DFT results

Q: What does vdW-DF2 give for SnTi₂C MAX phase (space group P6₃/mmc)?
A: The elastic tensor component C33 is 217 GPa, the elastic tensor component C44 is 70.9 GPa and the elastic tensor component C66 is 72.4 GPa.

Q: What does AM05 give for hcp Gd (space group P63/mmc)?
A: The elastic tensor component C33 is 74.3 GPa, the elastic tensor component C44 is 20.8 GPa and the elastic tensor component C66 is 24.2 GPa.
Experimentally, it has a C33 of 71.9 GPa (hcp, single crystal, 298 K) and a C44 of 20.7 GPa (hcp, single crystal, 298 K).

Q: What does B3LYP give for rock-salt SrO (space group Fm3̄m)?
A: The elastic tensor component C33 is 164 GPa, the elastic tensor component C44 is 58.2 GPa and the elastic tensor component C66 is 58.2 GPa.
In experiments on SrO (Fm-3m), the C44 is 59.3 GPa (single crystal, 240 K).

Q: What does GGA-PBEsol give for V2AlC MAX phase (space group P63/mmc)?
A: The elastic tensor component C33 is 341 GPa, the elastic tensor component C44 is 158 GPa and the elastic tensor component C66 is 142 GPa.

Task: estimate the r²SCAN+rVV10 result for Cu₄YBa₂O₈ (space group Cmmm).
Answer: elastic tensor component C33 204 GPa, elastic tensor component C44 18.9 GPa and elastic tensor component C66 61.6 GPa

Task: estimate the r²SCAN+D4 result for rock-salt CsH (space group Fm-3m).
Answer: elastic tensor component C33 26.9 GPa, elastic tensor component C44 4.5 GPa and elastic tensor component C66 4.5 GPa

Q: What does r²SCAN give for AlB2-type ZrB2 (space group P6/mmm)?
A: The elastic tensor component C33 is 441 GPa, the elastic tensor component C44 is 256 GPa and the elastic tensor component C66 is 261 GPa.
When ZrB2 (P6/mmm) is measured, the C33 is 436.1 GPa (single crystal, 300 K), the C44 is 247.5 GPa (single crystal, 300 K) and the C66 is 255.4 GPa (single crystal, 300 K, rectangular parallelepiped resonance).

Q: What does optB88-vdW give for zinc-blende InP?
A: The elastic tensor component C33 is 86.3 GPa, the elastic tensor component C44 is 40.2 GPa and the elastic tensor component C66 is 40.2 GPa.
As measured, it has a C44 of 45.5 GPa.

Q: What does B3LYP give for awaruite (Ni₃Fe)?
A: The elastic tensor component C33 is 217 GPa, the elastic tensor component C44 is 115 GPa and the elastic tensor component C66 is 115 GPa.
Measurements on Ni3Fe (Pm-3m) find a C44 of 123 GPa (rectangular parallelepiped resonance).

Q: What does BLYP give for Be3Mn4Si3O12S (space group P-43n)?
A: The elastic tensor component C33 is 157 GPa, the elastic tensor component C44 is 54.1 GPa and the elastic tensor component C66 is 54.1 GPa.

Q: What does vdW-DF-cx give for Al₂Be₃Si₆O₁₈ (space group P6/mcc)?
A: The elastic tensor component C33 is 266 GPa, the elastic tensor component C44 is 59.6 GPa and the elastic tensor component C66 is 81.8 GPa.
When Al2Be3Si6O18 (P6/mcc) is measured, the C33 is 283.4 GPa (hexagonal, single crystal, 298 K), the C44 is 66.1 GPa (hexagonal, single crystal, 298 K) and the C66 is 97.25 GPa (beryl).

Task: estimate the vdW-DF3-opt2 result for dwornikite (NiSO₄·H₂O).
Answer: elastic tensor component C33 101 GPa, elastic tensor component C44 37.9 GPa and elastic tensor component C66 22.6 GPa